RbGe2AsBr2 in P-6m2 | DFT (r2SCAN) | volume: 28.3 Å³ per atom
Ni in Im-3m | PET-OMat-S (machine-learned potential) | volume: 10.8 Å³ per atom [measured: Ni (Fm-3m): volume 10.94 Å³/atom (293 K, diffraction)]
orthorhombic Al6 As6 Ga1 N1 in Imm2 | DFT (PBE) | volume: 21.1 Å³ per atom
tetragonal Fe1 Nb1 O6 Sr2 in P4/mmm | DFT (PBE) (remark: not the ground state) | volume: 12.8 Å³ per atom
LiScCoH5 in P4/nmm, +3% biaxial strain in the (001) plane | PET-OMat-S (machine-learned potential) | volume: 8.6 Å³ per atom
tetragonal Cs1 Mn2 P2 in I4/mmm, AFM, alternating (110) planes | DFT (PBEsol) | volume: 20.9 Å³ per atom [measured: Cs1 Mn2 P2 (I4/mmm): volume 23.87 Å³/atom (diffraction)]
rhombohedral C1 In2 S1 in R3m | DFT (PBEsol) | volume: 20.6 Å³ per atom
rhombohedral Co1 Ni4 Si10 in R-3m, at 3 gigapascals | DFT (PBE) | volume: 13.1 Å³ per atom
CdGa2PbO6 in R-3, at 3 GPa | DFT (PBEsol) | volume: 12.9 Å³ per atom
orthorhombic Co1 Cu3 in Cmmm, uniaxial [100] strain of +1% | MEAM (force field) | volume: 11.8 Å³ per atom
rhombohedral C3 Si2 in R3m, (11-20) plane strained biaxially by -3% | MEAM (force field) | volume: 8.4 Å³ per atom
B1 CrN | DFT-LDA (remark: not the ground state; doubtful) | volume: 8.0 Å³ per atom [measured: volume 8.92 Å³/atom (diffraction)]
GaAlN2 in P-6m2 | PET-OMat-S (machine-learned potential) | volume: 10.7 Å³ per atom
orthorhombic ordered Mg0.5Cd0.5F2 in Cmmm | DFT (PBE) | volume: 13.6 Å³ per atom
trigonal Cd5 Mg1 S6 in P31m, uniaxial [0001] strain of +2% | PET-OMat-S (machine-learned potential) | volume: 25.8 Å³ per atom
orthorhombic Ni1 Pd1 Sn8 in C222 | DFT (r2SCAN) | volume: 23.4 Å³ per atom